DFT results

Compound	Space group	System	Method	Cell volume per atom [Å^3/atom]	experiment
GaAlAsSb	R3m	-1% biaxial strain in the (10-10) plane	PET-MAD-S 1.6 (machine-learned potential)	25.5	-
AlIn3N4	P-43m	-	PET-MAD-S 1.6 (machine-learned potential)	14.1	-
nordenskiöldine (B2CaO6Sn)	-	at 4 GPa	PBE	11.0	B2CaO6Sn (R-3) at ambient pressure: volume 10.96 Å³/atom (diffraction)
B2NSb	P-6m2	-	LDA	17.0	-
Cl2HNaZn	Pmmm	-	PET-OMat-S (machine-learned potential)	17.7	-
barium monogermanide	P6_3/mmc	started as NiAs type	PBE	38.1	BaGe (Cmcm): volume 32.45 Å³/atom (diffraction)
Ag2FIn2P	P4mm	at 10 GPa	r2SCAN	17.3	-
tungsten(VI) sulfide	P6/mmm	-	GFN1-xTB (tight binding)	27.6	-